Fe2Ga2S5 in P63/mmc / r²SCAN+rVV10 / magnetic moment 0.00 μB per atom
Mg2(BO3)F in Pnma / PBE0 / magnetic moment 0.00 μB per atom
Rb3LaI2Br4 in R-3m / HSEsol / volume 41.6 Å³ per atom
LiYSe2 in P3m1 / HSE06 / formation energy -1.90 eV per atom
Rb2PtP2 in Cmcm / PBE / volume 30.0 Å³ per atom
Pd4Pt3Cu4 in R-3m / r2SCAN / formation energy -0.11 eV per atom
RbMnCrTe3 in P3m1 / r²SCAN+rVV10 (remark: the magnetic order is undecided) / magnetic moment 1.33 μB per atom
RbReF6 in R-3m / r2SCAN / largest atomic moment 0.91 μB / magnetisation 0.18 T / lead of parallel spins over the best other order 0.0 meV per magnetic atom
MnSiO2(OH)2 in P42cm / PBE / magnetic moment 0.00 μB per atom
TlCuTiTe3 in P21/m / r2SCAN / magnetic moment 0.00 μB per atom
RbBaGdH6 in Cc / r2SCAN / density 4.49 g/cm³ / energy above competing phases 32 meV/atom / cohesive energy 2.85 eV/atom
PbHfO3 in Pnma / r²SCAN+rVV10 / volume 14.6 Å³ per atom; vs measured: PbHfO3 (Pbam): volume 14.12 Å³/atom (diffraction)
Mn2FeO3 in C2/m / r²SCAN+U / density 5.53 g/cm³
K3GaF4 in R3m / r²SCAN+rVV10 / density 2.97 g/cm³ / cohesive energy 3.84 eV/atom
Ti4GaC3 MAX phase / r2SCAN / formation energy -0.94 eV per atom
BaTiSe3 in P63/mmc / r²SCAN+rVV10 / calculated band gap 0.00 eV; vs measured: band gap 0.2 eV (polarised FTIR transmission)